Compound; Space group; System; Functional; Remark; Result; experiment
RbCo2Se2; I4/mmm; (101)-oriented surface, 3.7 Å thick; HSE; doubtful; vacuum work function 4.10 eV; -
Zr3RuFe2; P4/mmm; (101)-oriented surface, 9.0 Å thick; GGA-PBEsol; -; vacuum work function 3.74 eV; -
Nb3V2C2N3; P3m1; neutral V-on-Nb antisite (site 3 of 3), 40-atom cell; HSE; -; electronic density of states near the Fermi level (within about 0.4 eV) 0.405 states/eV per atom; -
V7SiAl4C4; P-3m1; middle dopant pair; SOGGA11; doubtful: it includes the strain energy of another functional's geometry; pair binding energy (negative = bound) 0.472 eV; -
Be2SnSiSb4; I-4; -; PET-MAD-S 1.6 (machine-learned potential); -; "Hill-averaged shear modulus GH 34.97 GPa; aggregate Young's modulus Y (VRH) 86.80 GPa; stiffness matrix element C11 88.42 GPa; stiffness matrix element C12 39.58 GPa; stiffness matrix element C13 39.07 GPa; stiffness matrix element C33 90.38 GPa"; -
Y3Pd2Zn; P-3m1; (10-10) surface, 4.3 Å film; HISS; -; electronic density of states near the Fermi level (within about 0.2 eV) 0.688 states/eV per atom; -
Au3Cu2; P-3m1; -; GGA-PBEsol; -; electronic density of states near the Fermi level (within about 0.4 eV) 0.331 states/eV per atom; -
TaW5Mo4; P4/mmm; (110)-oriented surface, 6.7 Å thick; HSE; -; vacuum work function 4.87 eV; -
AgSbSe3; C2/m; -; AM05; -; atomic volume 27.5 Å^3/atom; -
ScNiSn; -; film, in (100) orientation,, thickness ≈ 10 Å; r²SCAN; -; electronic density of states near the Fermi level (within about 0.2 eV) 0.475 states/eV per atom; -
Ta8Au; I4/mmm; (001)-oriented surface, 3.4 Å thick; GGA-PBEsol; -; electronic density of states near the Fermi level (within about 0.2 eV) 1.442 states/eV per atom; -
stannite Cu2HgSnS4; -; Ni_Hg, sublattice concentration 1/4; HSE; -; "calculated largest spacing between adjacent energy levels near the Fermi level 0.398 eV; calculated HOMO-LUMO energy gap ΔEHL 0.000 eV; total spin magnetic moment of the cell 1.999 μB; largest on-site spin moment 1.258 μB"; undoped Cu2HgSnS4 (I-42m): optical gap = 0.9 eV (at an unstated temperature)
MgAlB4; P6/mmm; Tl_Al, sublattice concentration 1/4; HSE; -; electronic density of states near the Fermi level (within about 0.4 eV) 0.099 states/eV per atom; -
YNi3Si2; P63/mmc; V_Si⁰, pure-element reservoirs, 36-atom supercell; GGA-PBEsol; -; formation energy E_f 2.92 eV; -
PtBr2I2; P-1; V_I⁰ (site 1 of 2), supercell of 30 atoms; r²SCAN; -; "total spin magnetic moment of the cell 1 μB; largest on-site spin moment 0.255 μB"; -
Ba2CrO3F; P4/nmm; -; GGA-PBEsol; -; enthalpy of formation -2.75 eV per atom; -